First-principles data

DFT (PBEsol) gives MnGaGe (P4/nmm, No. 129) (opposite spins on successive (110) layers) an average volume per atom of 14.6 Å^3/atom.
HSE06 hybrid DFT predicts that Ta$_4$IrCu$_3$ (Pmmm, No. 47) (+1.5% uniaxial deformation along [010]) has an average volume per atom of 15.2 Å^3/atom.
DFT-LDA predicts that Hf$_5$ZrSe$_3$ (R3, No. 146) has an average volume per atom of 20.1 Å^3/atom.
SevenNet-0 (machine-learned potential) gives TaNb$_5$Mo$_6$ (Immm, No. 71) (biaxial ε$_∥$ = -1.5%, (100) plane) an average volume per atom of 16.9 Å^3/atom.
r²SCAN+rVV10 predicts that MoOF$_4$ (C2/c, No. 15) has an average volume per atom of 13.9 Å^3/atom. As measured, MoOF4 (P21/c) has a volume of 15.25 Å³/atom (diffraction).
rev-vdW-DF2 gives SnS2 (R-3m) (-2.4% uniaxial strain along [1-100]) an average volume per atom of 23.2 Å^3/atom.
rVV10 gives C6H4BCl3N2Se (C2/m) (at 4.5 GPa) an average volume per atom of 11.8 Å^3/atom. Experiment gives C6H4BCl3N2Se (C2/m) at ambient pressure a volume of 14.43 Å³/atom (296 K, diffraction).
HSEsol predicts that EuCu (P6$_3$/mmc, No. 194) has an average volume per atom of 29.1 Å^3/atom.
DFT (PBEsol) gives CoInAl$_2$ (Cmcm, No. 63) an average volume per atom of 15.7 Å^3/atom.
DFT (PBEsol) gives Co3Mo2Al (P4/mmm) an average volume per atom of 12.1 Å^3/atom.
TPSS predicts that AuInTeSe (P4mm) has an average volume per atom of 24.8 Å^3/atom.
MACE-MPA-0 (machine-learned potential) predicts that TiTaO$_4$ (I-4m2, No. 119) (biaxial ε$_∥$ = +1.6%, (001) plane) has an average volume per atom of 12.7 Å^3/atom.
r2SCAN meta-GGA gives tetragonal TaRu an average volume per atom of 15.8 Å^3/atom. Measurements on it find a volume of 15.37 Å³/atom (diffraction).
HSE06 hybrid DFT gives MgHg3S4 (R3m) (+1.6% biaxial strain in the (0001) plane) an average volume per atom of 25.7 Å^3/atom.
rigid-ion Morse (force field) predicts that ZnAl$_2$O$_4$ spinel (Fd-3m, No. 227) has an average volume per atom of 9.3 Å^3/atom. Experimentally, it has a volume of 9.44 Å³/atom (diffraction).
PET-OMAD-S (machine-learned potential) gives Ag$_2$HgGeSe$_2$Te$_2$ (Fmm2, No. 42) an average volume per atom of 28.6 Å^3/atom.
r2SCAN meta-GGA predicts that Sc$_4$Pd$_5$In (P4/mmm, No. 123) has an average volume per atom of 17.8 Å^3/atom.
HSE06 hybrid DFT predicts that FePt$_2$Ni (Pmmm, No. 47) (remark: doubtful) has an average volume per atom of 13.8 Å^3/atom.
r²SCAN+D3(BJ) gives C$_{12}$H$_{14}$Cl$_2$N$_2$O$_8$ (P-1, No. 2) (under an applied pressure of 3 GPa) an average volume per atom of 8.7 Å^3/atom. When C12H14Cl2N2O8 (P-1) at ambient pressure is measured, the volume is 10.17 Å³/atom (120 K, diffraction).
MACE-MPA-0 (machine-learned potential) gives Zr$_7$Rh$_6$ (R-3m, No. 166) an average volume per atom of 18.5 Å^3/atom.
r2SCAN meta-GGA gives MoCoGe (P63/mmc) (at 6 GPa) an average volume per atom of 12.8 Å^3/atom.
DFT (PBEsol) predicts that Sc$_4$ZrNi$_5$ (P4/mmm, No. 123) has an average volume per atom of 15.4 Å^3/atom.
CHGNet 0.3.0 (machine-learned potential) gives Zr$_2$N$_2$O (C2/m, No. 12) an average volume per atom of 12.5 Å^3/atom.
PET-OMat-S (machine-learned potential) gives Rh4Co5 (I4/mmm) an average volume per atom of 12.4 Å^3/atom.